At the r2SCAN level, InGaSb2 [C222] shows a volume of 25.5 Å³/atom.
According to PET-OMAD-S (machine-learned potential), Sc₆AlGaSi₄ [C2/m] (under biaxial strain of -1.6% in the (001) plane) has a volume of 17.8 Å³/atom.
According to HSE06, InGaAl₃Sb₅ [R3m] has a computed band gap of 0.81 eV.
At the WC level, SrS3 [Aea2] shows a formation energy of -1.08 eV/atom.
According to PBEsol+SOC, NbAg₂Cu [P4/mmm] (remark: doubtful: a missing or small moment may come from starting with too little spin, or none) has a magnetic moment of 0.00 μB/atom.
According to PET-MAD-S 1.6 (machine-learned potential), lanthanum tantalate [P2/c] has a volume of 13.7 Å³/atom. In the lab, LaTaO4 (Cmc21) shows a volume of 13.70 Å³/atom (diffraction).
According to PET-OMAD-S (machine-learned potential), SrPb3S4 [R-3m] (+1% uniaxial strain along [1-100]) has an energy relative to the unstrained cell of 0.417 meV/atom and a uniaxial stress, positive in tension of 0.512 GPa.
According to PBEsol, In3AlAs2Bi2 [P3m1] (remark: without LO-TO splitting) has a highest zone-center phonon of 312 cm-1.
At the HSE06 level, CdBr₃ [C2] shows a formation energy of -0.79 eV/atom.
At the DD-r2SCANH+SOC level, bismuth selenobromide [P2₁/m] shows a computed band gap of 1.54 eV. When BiSeBr (Pnma) is measured, the band gap is 1.5 eV (experimental value quoted from Springer Materials).
At the PET-MAD-S 1.6 (machine-learned potential) level, NaAlTe₂ [P4̄m2] shows a lowest optical phonon at the zone centre (negative if imaginary) of 56.60 cm⁻¹.
At the r2SCAN level, MgSeS [Cm] shows a computed band gap of 0.69 eV.